| Formula | Symmetry | expt. | Method | low-frequency dielectric constant |
|---|---|---|---|---|
| YAg3Se3 | P-31m, No. 162 | - | HSE06 | 16.4 |
| Tl3TaO4 | P63/m, No. 176 | - | r2SCANh | 19.3 |
| CdAlSbTe | R3m, No. 160 | - | HSEsol | 10.8 |
| Cs2Mg3Te4 | Ibam, No. 72 | - | r2SCANh | 8.3 |
| Y2W2O7 | C2/m, No. 12 | - | r2SCAN+U, with HSE06's ε∞ | 23.3 |
| SrCa3Hf4O12 | Pm, No. 6 | - | r2SCANh | 28.1 |
| La4Ga6O15 | Ima2, No. 46 | - | r2SCANh | 20.1 |
| ZnAlPS | R3m, No. 160 | - | HSEsol | 8.9 |
| NiTeO4 | P2/c, No. 13 | - | r2SCAN+U, with HSE06's ε∞ | 9.7 |
| ZnMnTi2O6 | R3 | - | r2SCAN+U, with HSE06's ε∞ | 31.9 |
| orthorhombic Bi2SiO5 | Cmc21, No. 36 | static permittivity = 30 (orthorhombic) | r2SCAN | 35.8 |
| CdRh2O4 | Fd-3m, No. 227 | - | r2SCANh | 9.9 |
| Cr3MoO6 | R3 | - | r2SCAN+U, with HSE06's ε∞ | 10.8 |
| Mg2Si | Fm-3m, No. 225 | static permittivity = 20 (300 K, quoted from Madelung's handbook) | r2SCANh | 19.0 |
| Sr(IO3)2·H2O | P21/c, No. 14 | - | r2SCAN0 | 7.5 |
| PbNi2V2O8 | I41cd, No. 110 | - | r2SCAN, with HSE06's ε∞ | 14.5 |
| BiGaTeO6 | P312, No. 149 | - | r2SCAN | 24.2 |
| SrBi2Te4 | R-3m, No. 166 | - | r2SCAN+rVV10 | 36.0 |
| RbAgO | I4/mmm | - | r2SCAN | 6.1 |
| Ca(N3)2 | Fddd, No. 70 | - | r2SCANh | 7.1 |
| Mg2Si2Sb3P | C2, No. 5 | - | r2SCANh | 11.5 |
| Sr6BiAl(BO3)6 | R-3, No. 148 | - | r2SCAN | 12.0 |
| La3Si6N11 | P4bm | - | HSE06 | 13.4 |
| calcite CaCO3 | - | static permittivity = 8.2 (calcite) | r2SCAN | 8.4 |